[r2SCAN+SOC] rhombohedral Ga₄PtRu₃ in R3̄m, #166, neutral vacancy on the Ga sublattice (VGa) (8-fold site), supercell size: 32 atoms, reference: pure elements (remark: doubtful: it includes the strain energy of another functional's geometry): formation enthalpy = 2.52 eV
[rVV10] monoclinic SnSe in P2₁/m, #11, 2D sheet, 1 monolayer (remark: doubtful: the cells may differ in a second way, such as a distortion that only some of them made, so their differences needn't come from the stated change): conduction band minimum below the vacuum level = 3.61 eV [experiment: SnSe (orthorhombic (GeS-type, Pnma)): electron affinity 4.03 eV ((100) face, photoemission plus optical absorption)]
[vdW-DF2] orthorhombic Cd₅Se₂Te₃ in Imm2, #44 (remark: doubtful: it includes the strain energy of another functional's geometry): ΔE_f = -0.47 eV per atom
[HSE06] orthorhombic SnAuCa₄N₂ in Amm2, #38, (010) facet, 3.5 Å slab (remark: doubtful: the cells may differ in a second way, such as a distortion that only some of them made, so their differences needn't come from the stated change): work function Φ = 2.73 eV
[HISS] Sn₂ZrHfS₈, (100)-oriented slab, thickness ≈ 12 Å: calculated min. direct gap = 1.758 eV
[HISS] Ta2Ru3IrAl2 in P4mm, (110) surface, 8.7 Å film: work function Φ = 4.73 eV
[HSE06] tetragonal CuPdHf₂ in P4/mmm, #123, (110) facet, 6.9 Å slab: average DOS within approximately ±0.2 eV of the Fermi level = 0.893 states/eV per atom
[WC] trigonal CoScP in P31m, #157, neutral vacancy on the Co sublattice (VCo), supercell size: 27 atoms, reference: pure elements (remark: doubtful: it includes the strain energy of another functional's geometry): formation enthalpy = 1.28 eV
[PBEsol+DMFT] monoclinic NiInAg₂F₈ in P2/m, #10: largest persistent d-electron local moment in the paramagnet = 1.898 μ_B, largest instantaneous d-electron local moment = 1.925 μ_B
[PBEsol] monoclinic Sn₇Cu₄Ni₂Sb in Pm, #6: average DOS within approximately ±0.4 eV of the Fermi level = 0.409 states/eV per atom
[PBEsol] Al2BP2As in P3m1, Se substituting for P (next to 1 B), 1 in 18: substitutional energy = 0.67 eV
[r²SCAN] V3Mo4 in I4/mmm: cell volume per atom = 14.5 Å³/atom
[PBEsol] hexagonal InCu₃Au₂ in P6̄2m, #189, (101̄0) facet, 17.0 Å slab (remark: doubtful: the cells may differ in a second way, such as a distortion that only some of them made, so their differences needn't come from the stated change): average DOS within approximately ±0.2 eV of the Fermi level = 0.296 states/eV per atom
[vdW-DF] rhombohedral Zn₅Se₃Te₂ in R3m, #160, (112̄0) facet, 4.1 Å slab: ionisation energy = 5.63 eV
[PBEsol] monoclinic SnBa₂Te₃ in C2/c, #15, (001) facet, 9.0 Å slab: surface energy γ = 0.33 J m⁻²
[r²SCAN] hexagonal Rh₃W in P6₃/mmc, #194: average DOS within approximately ±0.4 eV of the Fermi level = 0.685 states/eV per atom
[r²SCAN] GaAl2As3 in P3m1, Si substituting for As (next to 1 Al and 3 Ga), 1 in 12 (remark: doubtful): total spin moment m_s of the cell = 0.221 μ_B, maximum site-projected spin moment = 0.026 μ_B
[SG4] Ga4B2As3Sb3 in P3m1: C33 = 151.1 GPa, C44 = 32.02 GPa, polycrystalline Poisson's ratio ν (Hill average) = 0.303, Vickers hardness (empirical model) = 4.558 GPa
[SevenNet-0 (machine-learned potential)] tetragonal PbPd₂Sc₂ in P4/mbm, #127: compression modulus = 96 GPa
[rMS-RPBEl] ScFeAl2 in P4/mmm, (110) surface, 8.3 Å film: total magnetic moment per atom = 0.61 Bohr magnetons per atom
[MACE-MPA-0 (machine-learned potential)] CdHgZn6Te8 in Cm: cell volume per atom = 31.5 Å³/atom
[rev-vdW-DF2] HfZrTiS3Se3 in R3: cell volume per atom = 22.5 Å³/atom
[r2SCAN-L] cubic NbAu₃Te₄ in P4̄3m, #215, As substituting for Te (AsTe), 1 in every 16 substituted (remark: doubtful: it includes the strain energy of another functional's geometry): substitutional energy = 0.66 eV
[LDA] W₂SeTe₃, neutral vacancy on the W sublattice (VW) (next to 2 Se, 4 Te and 2 W) in a sheet, 36-atom host supercell: average DOS within approximately ±0.4 eV of the Fermi level = 0.303 states/eV per atom